First-principles data

Ga3Al2As4Sb (R3m) by PET-MAD-S 1.6 (machine-learned potential) -> Hill shear modulus 37.13 GPa, Hill-averaged Young's modulus 92.66 GPa
CrB-type HfAl by PBE -> D(E) averaged from about 0.2 eV below to about 0.2 eV above E_F 0.565 states/eV per atom, mean carrier speed at the Fermi energy 4.818 10⁵ m/s
Al2 Co1 Zr6 (P-62m), uniaxial strain ε = +4.5% along [11-20] by PBEsol -> average volume per atom 19.9 Å³ per atom
O4 Si1 Ti3 (Imm2) by vdW-DF-cx (remark: doubtful: it includes the strain energy of another functional's geometry) -> formation energy -2.27 eV/atom
K6 Mn1 O4 (P6_3mc), ferromagnetic order by HSE06 -> highest spin magnetic moment among all atomic sites 3.891 μ_B
2H-MoTe2 (P63/mmc), -2% uniaxial strain along [11-20] by HSE06@PBE -> calculated energy gap 1.10 eV [experiment: unstrained MoTe2 (2H, P63/mmc): band gap 0.88 eV (300 K, infrared measurement at ambient conditions)]
tetragonal spinel LiZnNbO4 by HSE06@PBE -> calculated direct gap E_g,dir 5.061 eV
Mo1 N2 Zr1 (P-3m1), (11-20)-plane biaxial strain: +1% by r²SCAN+rVV10 (remark: doubtful) -> mean carrier speed at the Fermi energy 3.605 10⁵ m/s
Co4HfZrSi4 (C2/m), +2% biaxial strain in the (010) plane by PBEsol -> calculated energy gap 0.00 eV
Mo2 S2 Se1 Te1 (P3m1), (0001)-plane biaxial strain: -2.4% by PBE+D3(BJ) -> average volume per atom 18.6 Å³ per atom
Cs1 F6 K1 W1 (F-43m) by r²SCAN -> calculated energy gap 0.00 eV
R8 Si (R-3), (0001)-plane biaxial strain: +1% by spline MEAM (force field) (remark: doubtful: this method may have relaxed the cell to another structure than the given one) -> energy relative to the unstrained structure 3.934 meV atom⁻¹, average in-plane stress (σ_xx + σ_yy)/2 (tensile > 0) 3.097 GPa
C1 Nb1 Pb1 Sn1 (P3m1) by PET-OMat-S (machine-learned potential) -> formation energy 0.66 eV/atom
Pb2HfTiO6 (Amm2) by PBE+U -> directionally averaged hole effective mass (harmonic mean) 0.571 m_0
cubic ReO3 by WC -> frequency of the lowest Γ-point optical mode (negative values denote imaginary frequencies) 368.0 1/cm
Au1 Cr4 In1 S8 (F-43m), magnetic moments reversed on every other (001) plane by HSE06 -> magnetic moment 0.00 μB/atom